Calculated properties

PBEsol run on ScNi2P2 in P-3m1 finished: cell parameter a = 3.683 angstrom, c-axis length = 5.975 angstrom, theoretical density = 5.306 g/cm^3, mean distance to the closest neighbouring atom = 2.297 angstrom
PBEsol run on GeSi10C in P3m1, ε_biax = -3% in the (0001) plane finished: volume = 17.8 Å^3/atom
MACE-MPA-0+D3(BJ) (machine-learned potential) run on Al2Ga2SbAs3 in Pmm2, ε_biax = +1.5% in the (001) plane, all other strains zero finished: lowest Γ-point phonon frequency excluding acoustic modes (imaginary reported as negative) = 58.56 cm-1
PBEsol run on MgHgZn2Te4 in P3m1, ε_biax = -3% in the (0001) plane (remark: without LO-TO splitting) finished: top zone-centre optical mode = 287 cm-1
r2SCAN+rVV10 run on MgZnSi in F-43m finished: volume = 17.4 Å^3/atom
PBEsol+D3 run on SrMg2Bi2 in I4/mmm, ε_biax = +2% in the (001) plane, all other strains zero finished: E(ε) − E(0) = 5.959 meV atom⁻¹, direction-averaged in-plane stress σip (positive for tension) = 1.561 GPa
MACE-MPA-0 (machine-learned potential) run on InAl6P7 in Imm2 finished: B0 = 92 GPa
PET-OMat-S (machine-learned potential) run on Ga7PAs6 in R3m finished: lattice thermal conductivity (κxx + κyy + κzz)/3 at room temperature = 23.34 W/m·K, lattice thermal conductivity perpendicular to the c axis at room temperature = 25.25 W/m·K, c-axis component of the lattice thermal conductivity tensor at room temperature = 19.51 W/m·K, κl,avg (300 K, no isotope scattering) = 23.71 W/m·K
evGW0@r2SCAN run on RbOsF6 in R-3 finished: calculated bandgap = 6.55 eV
r2SCAN+rVV10 run on CdGe2Br6 in C2/m finished: theoretical density = 4.676 g/cm^3, mean distance to the closest neighbouring atom = 2.797 angstrom, cell parameter a = 17.11 angstrom, b = 3.987 angstrom, c-axis length = 7.833 angstrom, lattice angle β of the conventional cell = 101.6 degrees
rVV10 run on Sb3InSe2S2Te2 in Cm finished: lowest Γ-point phonon frequency excluding acoustic modes (imaginary reported as negative) = 37.22 cm-1
WC run on VPt3 in Pm-3m, +1.5% uniaxial deformation along [001] (remark: doubtful) finished: Fermi velocity averaged over the Fermi surface = 2.416 10⁵ m/s
r2SCAN run on Zr2RhHg in P4/mmm (remark: doubtful: it relaxed to a cell whose proportions differ from the given one's by over 8%) finished: electronic DOS in a window of about ±0.2 eV centered on the Fermi energy = 0.817 states/eV per atom, Fermi velocity averaged over the Fermi surface = 3.550 10⁵ m/s
r2SCAN run on BiNbO4 in Cmc21, +2.25% uniaxial strain along [010] finished: cell parameter a = 3.901 angstrom, b = 15.44 angstrom, c-axis length = 5.641 angstrom, theoretical density = 7.151 g/cm^3, mean distance to the closest neighbouring atom = 2.019 angstrom, minimum first-shell coordination distance d_min of Bi = 2.265 angstrom; vs experimental value: unstrained BiNbO4 (phase not stated): density 7.297 g/cm³ (from XRD lattice parameters)
PET-MAD-S 1.6 (machine-learned potential) run on K2Cu2SeTe in P-6m2 finished: B0 = 35 GPa
PET-OMat-S (machine-learned potential) run on CaAg2SnSe4 in I-4 (remark: without LO-TO splitting) finished: top zone-centre optical mode = 210 cm-1
LDA run on AgCuAl2Te4 in I-42m finished: E_f = -0.31 eV per atom
HSEsol+SOC run on ZrAuCuSn in Pmmm finished: electronic DOS in a window of about ±0.2 eV centered on the Fermi energy = 0.359 states/eV per atom, Fermi velocity averaged over the Fermi surface = 5.998 10⁵ m/s
HSE06 run on Mg3NCl2I in Pm (remark: doubtful: it includes the strain energy of another functional's geometry) finished: E_f = -1.29 eV per atom
r2SCAN run on MgZnHgO3 in P2/m, -1% uniaxial deformation along [001] (remark: doubtful: two programs disagree under PBEsol) finished: minimum first-shell coordination distance d_min of Hg = 1.983 angstrom, maximum first-shell bond length around mercury = 1.984 angstrom
rSCAN run on ordered Mg0.5Cd0.5Te in Pmn2_1 finished: volume = 34.5 Å^3/atom
LDA run on IrOI2 in Immm finished: electronic DOS in a window of about ±0.2 eV centered on the Fermi energy = 0.619 states/eV per atom, Fermi velocity averaged over the Fermi surface = 5.030 10⁵ m/s
r2SCAN+rVV10 run on ScTiPd2 in P4/mmm finished: volume = 16.7 Å^3/atom
HSE06 run on Al3B2P3As2 in R3m, +0.75% biaxial strain in the (0001) plane (remark: without LO-TO splitting) finished: top zone-centre optical mode = 758 cm-1
HSE06 run on Pt3Mg in Cmmm finished: E_f = -0.63 eV per atom; vs experimental value: Pt3Mg (Pm-3m): formation enthalpy -178 kJ/mol, or -0.4612 eV/atom (powder, 298 K, solution calorimetry in tin)
rVV10 run on Nb2SnS2Se4 in P3m1 finished: B0 = 42 GPa
WC run on KHS in Cmcm finished: calculated lowest direct bandgap = 2.956 eV
PET-OMat-S (machine-learned potential) run on K2BeGeTe4 in I-4 (remark: without LO-TO splitting) finished: top zone-centre optical mode = 435 cm-1
PET-MAD-S 1.6 (machine-learned potential) run on Y2AuCu in Amm2 finished: volume = 22.8 Å^3/atom
r2SCAN run on thortveitite-type Sc2Ge2O7 finished: volume = 12.5 Å^3/atom
optB86b-vdW run on Ba3NbSn2O9 in P-3m1 finished: electronic DOS in a window of about ±0.4 eV centered on the Fermi energy = 0.217 states/eV per atom
r2SCAN run on FeMnO3 in R-3 finished: magnetic moment = 0.20 Bohr magnetons per atom